compound  space group  case  functional  remark  result  expt.
C14H8Se2  P21/c, #14  -  HSE12  -  me* 1.94 m_0  -
Hf2GeSiO8  P2/m, #10  keeping the Hf2SnSiO8 lattice  HSE06  -  calculated smallest direct gap 3.149 eV  -
Li2K2SeTe  P4mm, #99  -  rSCAN  -  calculated smallest direct gap 2.913 eV  -
Ge3SiC2  Imm2  -  HSE06  -  average DOS within approximately ±0.2 eV of the Fermi level 0.148 states/eV per atom  -
Fe3Co3PdNi5  Pmm2  at 12 GPa  GGA-PBEsol  -  lattice parameter a 3.475 angstrom; lattice constant b 3.512 angstrom; unit cell dimension c 10.37 angstrom; crystallographic density Dx 9.761 g cm⁻³; average nearest-neighbor distance 2.426 angstrom; shortest bond length from Co to its first coordination sphere 2.409 angstrom  -
Ni3Mg2Si Laves phase  -  uniaxial [0001] strain of -3%, laterally clamped  TM  -  average DOS within approximately ±0.2 eV of the Fermi level 0.359 states/eV per atom; E_strained − E_unstrained 11.56 meV/atom; stress along the uniaxial loading direction (positive for tension) -9.538 GPa  -
BaCaScTiO6  F-43m  -  PBEsol+U  -  average DOS within approximately ±0.2 eV of the Fermi level 0.590 states/eV per atom  -
Bi2CuKRb2Cs2  R-3m, #166  -  MACE-MPA-0 (machine-learned potential)  -  elastic stiffness coefficient c11 20.33 GPa; elastic stiffness coefficient c12 9.21 GPa; elastic stiffness coefficient c13 3.18 GPa; elastic stiffness coefficient c33 31.81 GPa; elastic stiffness coefficient c44 2.84 GPa  -
Cu3Pd2Co2  Imm2, #44  -  HSE06  -  calculated band gap Eg 0.00 eV  -
Ba2SrAs2  P-3m1, #164  -  r²SCAN  -  bulk modulus B0 33 GPa  -
VCaRbI2Cl4  C2, #5  FM ordering  HSE06  -  magnetic moment 0.22 μB/atom  -
AuIrBa2  R3m, #160  (0001)-plane biaxial strain: +2.4%  HSE06  doubtful: the average over energy may be far from the value at the Fermi level itself, and can even change the other way  average DOS within approximately ±0.2 eV of the Fermi level 0.543 states/eV per atom  -
AlRu5W2  Amm2, #38  -  PET-OMat-S (machine-learned potential)  -  average volume per atom 14.4 Å³ per atom  -
LiZrPtIn  P4/nmm  -  MACE-MPA-0 (machine-learned potential)  without LO-TO splitting  ω_max(Γ) 340 cm⁻¹  -
CF5NS2  P-1, #2  (100)-plane biaxial strain: +2%, cell clamped out of plane  HSE06+BSE  -  binding energy E_bind of the lowest momentum-direct exciton 3.702 eV  -
SiTe (silicon monotelluride)  C2, #5  -  HSE06+D3  -  lattice parameter a 8.740 angstrom; lattice constant b 4.069 angstrom; unit cell dimension c 7.420 angstrom; crystallographic density Dx 4.156 g cm⁻³; average nearest-neighbor distance 2.450 angstrom; conventional unit cell angle β 109.5 °  -
C16H11N3  P-1, #2  under 2 GPa pressure  r²SCAN+D3(BJ)  -  average volume per atom 8.5 Å³ per atom  C16H11N3 (P-1) at ambient pressure: volume = 9.89 Å³/atom (293 K, diffraction)
IrFe2Mn3Si6  C2/m, #12  -  SevenNet-0 (machine-learned potential)  -  heat of formation -0.42 eV/atom  -
ordered In0.4Al0.6N  C2/m, #12  (001)-plane biaxial strain: -1%  TM  -  calculated band gap Eg 2.21 eV  -
Pu2Rh2In  P4/mbm  -  r²SCAN  -  average volume per atom 21.4 Å³ per atom  -
Ti2MgHfP2  I4mm, #107  -  HSE06  -  calculated band gap Eg 0.00 eV  -
PICl6  P-421m, #113  under 8 GPa pressure  DD-RSH-CAM  -  photon energy at which the absorption coefficient reaches 10 μm⁻¹ 5.030 eV; optical reflectivity at a wavelength of 589 nm 12.28 %; n at 589 nm 2.079; extinction coefficient κ (λ = 589 nm) 0.000; n at 193 nm 3.688; extinction coefficient κ (λ = 193 nm) 1.129  -
Ti2Pt3S6Se4  P3m1  -  rev-vdW-DF2  -  heat of formation -0.77 eV/atom  -
GaKC2O6  R-3, #148  -  HSE06  -  calculated smallest direct gap 6.602 eV; median photon energy hν for optical transitions 14.50 eV  -
BiLa4S7  P-4m2, #115  under 2 GPa pressure  r²SCAN+SOC  -  average DOS within approximately ±0.4 eV of the Fermi level 0.217 states/eV per atom  -
SnCuGeO5  C2/c, #15  keeping the CdSnGeO5 lattice  GGA-PBEsol  -  magnetic moment 0.12 μB/atom  -
Cr2Se2ClI  Pmm2, #25  -  LDA+U  -  largest local spin magnetic moment μ_spin 3.078 μ_B  -
Pt4Ca5  C2/m, #12  (001)-plane biaxial strain: +2.25%  r²SCAN  doubtful: the k-mesh, or the interpolation on it, may be too coarse  average DOS within approximately ±0.2 eV of the Fermi level 0.261 states/eV per atom  -
PbFeBa2O6  Fm-3m, #225  under 9 GPa pressure  GGA-PBEsol  not the ground state  average DOS within approximately ±0.2 eV of the Fermi level 0.249 states/eV per atom; spin polarization near EF -65.69 %; largest local spin magnetic moment μ_spin 2.557 μ_B  -
Pt2TiZrSi2  P-4m2, #115  -  DD-RSH-CAM  -  calculated band gap Eg 1.36 eV  -
In2Ga3As5  Imm2  -  LAK  -  harmonic mean of the directional hole effective masses 0.095 m_0  -
NiZr2As2  P63/mmc, #194  -  PET-OMat-S (machine-learned potential)  -  elastic stiffness coefficient c44 75.58 GPa; polycrystalline Poisson's ratio ν (Hill average) 0.310; longitudinal wave speed cL in a polycrystal 5.281 km s⁻¹; vt (polycrystal) 2.768 km s⁻¹; elastic Debye temperature θD 352.6 K  -